Simulation summary

crystal	symmetry	system	theory	remark	result	experimental value
A15 Nb3Pt	Pm-3n	Ni substituting for Pt, 1 in 8	r²SCAN+rVV10	-	density of states N(E) averaged over approximately E_F ± 0.4 eV 1.042 states/eV per atom	-
Pt₂Al₃	P3̄m1	zirconium replacing platinum, 1 in 18	rev-vdW-DF2	doubtful: it includes the strain energy of another functional's geometry	substitution energy E_sub 4.29 eV	-
Ti₆RuFe	I4/mmm	(100) facet, 8.5 Å film	HSE	-	computed electronic band gap 0.00 eV	-
TaMn₂S₆	C2/m	isolated sheet, 1 layer	DFT-LDA	-	density of states N(E) averaged over approximately E_F ± 0.2 eV 0.444 states/eV per atom; spin polarization near the Fermi level -78.55 %; maximum local spin moment 2.497 μB	-
GaAl₃P₂Sb₂	Cm	(010) facet, 10.3 Å film	HSE	-	computed electronic band gap 1.35 eV	-
L12 AuCu₃	Pm3̄m	-	MACE-MPA-0 (machine-learned potential)	-	volume 13.6 Å3/atom	volume 13.08 Å³/atom (diffraction)
Sc₂ZrAl₆	P6/mmm	neutral aluminum on the zirconium site, 54-atom cell	HISS	-	density of states N(E) averaged over approximately E_F ± 0.4 eV 0.270 states/eV per atom	-
MoSi2-type Au₂Al	-	(101) facet, 12.4 Å film	r²SCAN	-	surface energy 1.21 J m⁻²	-
ZrTiC	C2/m	-	r²SCAN	-	formation energy from the elements -0.75 eV per atom	-
SrCa₂PSb	P4mm	-	HSE	-	lattice parameter a 5.337 Å; unit cell dimension c 6.147 Å; ρ_calc 3.039 g/cm3; mean nearest-neighbour distance 2.881 Å; mean nearest-neighbour (NN) separation for strontium 2.909 Å	-
Co₃Pd	I4/mmm	(100) facet, 7.2 Å film	DFT-LDA	-	workfunction 5.05 eV	-
NaCoNi₂O₆	C2/m	(010) facet, 12.5 Å film	LDA+U	-	net magnetization 0.13 μB per atom	-